Calculated properties

With GGA-PBEsol, we obtain for Ca2AsCl (P3m1) an a-axis length of 4.312 Å, a unit-cell parameter c of 7.230 Å, a mass density of 2.717 g/cm³, an average nearest-neighbor distance of 2.810 Å, a shortest As nearest-neighbour distance of 2.826 Å and a longest center-to-vertex distance in the As coordination polyhedron of 2.937 Å. With GGA-PBE, we obtain for ordered Ge1.5Si1.5N4 (Cc) (+1% (100) biaxial strain) an a-axis length of 8.027 Å, a unit-cell edge length b of 14.07 Å, a unit-cell parameter c of 5.883 Å, a mass density of 4.140 g/cm³, an average nearest-neighbor distance of 1.772 Å and a shortest N nearest-neighbour distance of 1.735 Å. With GGA-PBE, we obtain for Co3Ru4 (R3) (under 10 GPa pressure) an a-axis length of 6.808 Å, a unit-cell parameter c of 6.282 Å, a mass density of 11.48 g/cm³ and an average nearest-neighbor distance of 2.513 Å. With GGA-PBEsol, we obtain for SnSi3CGe3 (Cm) (+1.5% (001) biaxial strain) an a-axis length of 12.75 Å, a unit-cell edge length b of 3.898 Å, a unit-cell parameter c of 6.573 Å, a mass density of 4.476 g/cm³, an average nearest-neighbor distance of 2.198 Å and a shortest Si nearest-neighbour distance of 1.910 Å. With GGA-PBE, we obtain for MnZr2P2 (P63/mmc) an a-axis length of 3.967 Å and a unit-cell parameter c of 11.87 Å. With GGA-PBEsol, we obtain for CdZn3Te4 (Cm) an a-axis length of 14.48 Å, a unit-cell edge length b of 4.358 Å, a unit-cell parameter c of 7.571 Å, a mass density of 5.778 g/cm³, an average nearest-neighbor distance of 2.645 Å and a lattice angle β of the conventional cell of 99.92 degrees. Calculations on Ru2NbTi (P4/mmm) with GGA-PBE yield an a-axis length of 3.091 Å, a unit-cell parameter c of 6.376 Å, a mass density of 9.347 g/cm³, an average nearest-neighbor distance of 2.682 Å, a shortest Ru nearest-neighbour distance of 2.658 Å and a longest center-to-vertex distance in the Ru coordination polyhedron of 3.350 Å. Calculations on a sheet of HgI2 with GGA-PBEsol yield an a-axis length of 4.378 Å, an average nearest-neighbor distance of 2.815 Å and a height difference Δz between the highest and lowest atoms of 3.542 Å. Calculations on AlZr2N MAX phase (-1% (0001) biaxial strain) with GGA-PBE yield an a-axis length of 3.221 Å, a unit-cell parameter c of 14.52 Å, a mass density of 5.687 g/cm³, an average nearest-neighbor distance of 2.444 Å, a shortest N nearest-neighbour distance of 2.261 Å and a longest center-to-vertex distance in the N coordination polyhedron of 2.261 Å. Calculations on PbSnSi2Ge4 (Fmm2) (-4.5% (001) biaxial strain) with GGA-PBEsol yield an a-axis length of 7.890 Å, a unit-cell edge length b of 7.943 Å, a unit-cell parameter c of 12.30 Å, a mass density of 5.797 g/cm³, an average nearest-neighbor distance of 2.458 Å and a shortest Pb nearest-neighbour distance of 2.599 Å. Calculations on β-tin nitride (ε_[11-20] = -0.75%, uniaxial) with GGA-PBE yield an a-axis length of 8.957 Å, a unit-cell parameter c of 3.474 Å, a mass density of 5.707 g/cm³, an average nearest-neighbor distance of 2.051 Å, a shortest N nearest-neighbour distance of 2.047 Å and a longest center-to-vertex distance in the N coordination polyhedron of 2.078 Å. As measured, unstrained Sn3N4 (γ, spinel, Fd-3m) has a density of 7.42 g/cm³. Calculations on SnO2 (tin dioxide) (Pna21) with GGA-PBE (remark: doubtful) yield an a-axis length of 5.570 Å, a unit-cell edge length b of 8.405 Å and a unit-cell parameter c of 5.463 Å. Calculations on TlMo3Te3 (P63/m) (ε_[0001] = -0.8%, uniaxial) with GGA-PBEsol yield an a-axis length of 9.451 Å, a unit-cell parameter c of 4.525 Å, a mass density of 8.303 g/cm³, an average nearest-neighbor distance of 2.840 Å, a shortest Te nearest-neighbour distance of 2.811 Å and a longest center-to-vertex distance in the Te coordination polyhedron of 2.844 Å. Experiment gives unstrained TlMo3Te3 (Tl2Mo6Se6 type, P63/m) a = 9.428, c = 4.583 Å (single crystal, X-ray diffraction). Calculations on V5HfCN5 (P3m1) (-1.2% (0001) biaxial strain) with r²SCAN yield an a-axis length of 2.814 Å, a unit-cell parameter c of 16.03 Å, a mass density of 7.783 g/cm³, an average nearest-neighbor distance of 2.080 Å, a shortest V nearest-neighbour distance of 2.047 Å and a longest center-to-vertex distance in the V coordination polyhedron of 2.094 Å. With GGA-PBEsol, we obtain for SnAuAg (I4/mmm) (ε_[110] = +3%, uniaxial) an a-axis length of 4.160 Å, a unit-cell parameter c of 13.83 Å, a mass density of 11.76 g/cm³, an average nearest-neighbor distance of 2.759 Å, a shortest Ag nearest-neighbour distance of 2.844 Å and a longest center-to-vertex distance in the Ag coordination polyhedron of 3.070 Å. With GGA-PBEsol, we obtain for Hf2ZrTiO8 (P-42m) (+1.5% biaxial strain in the (001) plane) an a-axis length of 5.113 Å, a unit-cell parameter c of 4.992 Å, a mass density of 7.941 g/cm³, an average nearest-neighbor distance of 1.992 Å, a shortest Zr nearest-neighbour distance of 2.075 Å and a longest center-to-vertex distance in the Zr coordination polyhedron of 2.378 Å. With r²SCAN, we obtain for Ti3Zr3C2N4 (Cm) (ε_[010] = +3%, uniaxial) an a-axis length of 16.26 Å, a unit-cell edge length b of 3.250 Å, a unit-cell parameter c of 5.443 Å, a mass density of 6.091 g/cm³, an average nearest-neighbor distance of 2.181 Å and a shortest C nearest-neighbour distance of 2.174 Å. With GGA-PBE, we obtain for Sc2SeTe2 (P-6m2) an a-axis length of 4.362 Å, a unit-cell parameter c of 9.364 Å, a mass density of 4.563 g/cm³, an average nearest-neighbor distance of 2.805 Å, a shortest Sc nearest-neighbour distance of 2.519 Å and a longest center-to-vertex distance in the Sc coordination polyhedron of 3.044 Å. Calculations on rock salt lead telluride with GGA-PBE yield an a-axis length of 6.569 Å, a mass density of 7.845 g/cm³ and an average nearest-neighbor distance of 3.285 Å. In the lab, PbTe (Fm-3m) shows a = 6.461 Å (single crystal, undoped) and a density of 8.24 g/cm³ (rock-salt). With r²SCAN, we obtain for Au8Ca3 (Im-3m) (under 6 GPa pressure) an a-axis length of 9.705 Å, a mass density of 12.32 g/cm³, an average nearest-neighbor distance of 2.815 Å, a shortest Ca nearest-neighbour distance of 3.039 Å, a longest center-to-vertex distance in the Ca coordination polyhedron of 3.445 Å and a relative volume change of -7.346 %. With GGA-PBEsol, we obtain for SrGa2 (P6/mmm) an a-axis length of 4.315 Å, a unit-cell parameter c of 4.710 Å, a mass density of 4.964 g/cm³, an average nearest-neighbor distance of 2.804 Å, a shortest Ga nearest-neighbour distance of 2.491 Å and a longest center-to-vertex distance in the Ga coordination polyhedron of 2.491 Å. As measured, it has a = 4.348, c = 4.736 Å (Guinier powder XRD). With GGA-PBE, we obtain for NdFeSi (P4/nmm) (-4.5% biaxial strain in the (001) plane) (remark: doubtful) an a-axis length of 3.885 Å, a unit-cell parameter c of 7.271 Å, a mass density of 6.906 g/cm³, an average nearest-neighbor distance of 2.515 Å, a shortest Nd nearest-neighbour distance of 2.953 Å and a longest center-to-vertex distance in the Nd coordination polyhedron of 3.529 Å. In experiments on unstrained NdFeSi (PbFCl type, P4/nmm), a = 4.057, c = 6.893 Å. With GGA-PBEsol, we obtain for Ni2FeMoP2 (Amm2) (+2% (001) biaxial strain) an a-axis length of 7.383 Å, a unit-cell edge length b of 10.11 Å, a unit-cell parameter c of 5.612 Å, a mass density of 7.878 g/cm³, an average nearest-neighbor distance of 2.241 Å and a shortest Fe nearest-neighbour distance of 2.244 Å. With GGA-PBEsol, we obtain for AlH3 (Pnnm) (+2% uniaxial strain along [100]) an a-axis length of 5.528 Å, a unit-cell edge length b of 7.283 Å, a unit-cell parameter c of 5.741 Å, a mass density of 1.294 g/cm³, an average nearest-neighbor distance of 1.721 Å and a shortest H nearest-neighbour distance of 1.708 Å. In experiments on AlH3 (Pnnm), a = 5.381, b = 7.356, c = 5.775 Å (synchrotron X-ray powder diffraction, on the paper's own axes). In experiments on unstrained AlH3 (α, R-3c), the density is 1.477 g/cm³. Calculations on AlNbO4 (aluminum niobate) (P-421m) with GGA-PBEsol yield an a-axis length of 4.702 Å, a unit-cell parameter c of 5.722 Å, a mass density of 4.827 g/cm³ and an average nearest-neighbor distance of 1.885 Å. Calculations on Mn4Ni3Pd (Im-3m) (at 4 GPa) with DFT-LDA yield an a-axis length of 5.677 Å, a mass density of 9.117 g/cm³, an average nearest-neighbor distance of 2.458 Å, a shortest Mn nearest-neighbour distance of 2.458 Å, a longest center-to-vertex distance in the Mn coordination polyhedron of 2.458 Å and a relative volume change of -2.061 %. With GGA-PBE, we obtain for MoFeB8 (C2/m) an a-axis length of 7.360 Å, a unit-cell edge length b of 3.006 Å, a unit-cell parameter c of 7.277 Å, a mass density of 4.968 g/cm³, an average nearest-neighbor distance of 1.808 Å and a lattice angle β of the conventional cell of 98.44 degrees. With r²SCAN, we obtain for LaPbAlTiO6 (P42/mmc) (-1% biaxial strain in the (001) plane) an a-axis length of 5.391 Å, a unit-cell parameter c of 7.854 Å, a mass density of 7.522 g/cm³, an average nearest-neighbor distance of 2.066 Å, a shortest Ti nearest-neighbour distance of 1.928 Å and a longest center-to-vertex distance in the Ti coordination polyhedron of 1.964 Å. Calculations on InGa2AlO6 (Cm) (-0.8% biaxial strain in the (001) plane) with GGA-PBE yield an a-axis length of 12.42 Å, a unit-cell edge length b of 3.105 Å, a unit-cell parameter c of 6.111 Å, a mass density of 5.473 g/cm³, an average nearest-neighbor distance of 1.895 Å and a shortest Al nearest-neighbour distance of 1.831 Å. With GGA-PBEsol, we obtain for a two-dimensional crystal of CdGeI4 an a-axis length of 4.212 Å, a unit-cell edge length b of 7.264 Å, an average nearest-neighbor distance of 2.976 Å and a height difference Δz between the highest and lowest atoms of 3.466 Å. Calculations on Cr2OSeI2 (Pmm2) with rev-vdW-DF2 yield an a-axis length of 3.517 Å, a unit-cell edge length b of 4.780 Å, a unit-cell parameter c of 8.469 Å, a mass density of 5.280 g/cm³ and an average nearest-neighbor distance of 2.394 Å. Calculations on PtPdAu2 (P2/m) (-1.5% uniaxial strain along [100]) with GGA-PBEsol yield an a-axis length of 4.803 Å, a unit-cell edge length b of 2.837 Å, a unit-cell parameter c of 13.86 Å, a mass density of 18.34 g/cm³, an average nearest-neighbor distance of 2.787 Å and a shortest Pd nearest-neighbour distance of 2.787 Å.